Simulation summary

Task: estimate the DFT-HSE06 result for Ruddlesden-Popper Ba3Zr2S7 (I4/mmm).
Answer: calculated minimum direct band gap 1.58 eV and calculated band gap including spin-orbit coupling 1.23 eV
When Ba3Zr2S7 (P42/mnm) is measured, the band gap is 1.28 eV (single crystal, 295 K, photoluminescence peak).

Q: What does r2SCAN shifted to the HSE06 gap give for LiAg2Cl4 (Imma)?
A: The long-wavelength limit of the optical refractive index n_∞ is 2.82, the ion-clamped dielectric constant is 7.93, the refractive index at 589 nm is 1.15, the optical anisotropy Δn in the long-wavelength limit is 0.381, the optical birefringence at 589 nm is 0.867 and the optical absorption edge at 1 μm⁻¹ (direct transitions only) is 0.96 eV.

Q: What does DFT-r2SCAN give for SrPtAl2Ge (I4mm)?
A: The DOS(E_F) (with SOC) is 0.29 per eV per atom.

Task: estimate the DFT-r2SCAN result for Sc3RuPt2Ge3 (Amm2).
Answer: second-order elastic constant C44 87.9 GPa, second-order elastic constant C55 78.4 GPa and second-order elastic constant C66 78.6 GPa

Q: What does DFT-HSE06 give for LiYMg2S4 (P2/m)?
A: The calculated minimum direct band gap is 2.72 eV and the calculated band gap including spin-orbit coupling is 2.71 eV.

Task: estimate the r2SCAN+rVV10 result for La4SnBi2Te (I-4m2).
Answer: Sn 5p PDOS per atom integrated over occupied states 3.0, band center ε_5p − E_F of occupied Sn states -0.98 eV, Bi 6s PDOS per atom integrated over occupied states 1.6, band center ε_6s − E_F of occupied Bi states -10.37 eV, Bi 6p PDOS per atom integrated over occupied states 3.7 and band center ε_6p − E_F of occupied Bi states -1.85 eV

Q: What does DFT-r2SCAN give for Ti2Co2Sn (R-3m)?
A: The Co quadrupolar coupling magnitude is 4.05 MHz, the highest Co NQR frequency is 0.868 MHz, the zz component of the Sn electric-field-gradient tensor in its principal axis system is -2.95 ×10²¹ V/m² and the asymmetry parameter η of the Sn EFG tensor is 0.00.

Task: estimate the DFT-r2SCAN result for Ni2CuAl (P4/mmm).
Answer: (ρλ)_max (worst transport axis) 22.7 ×10⁻¹⁶ Ω m²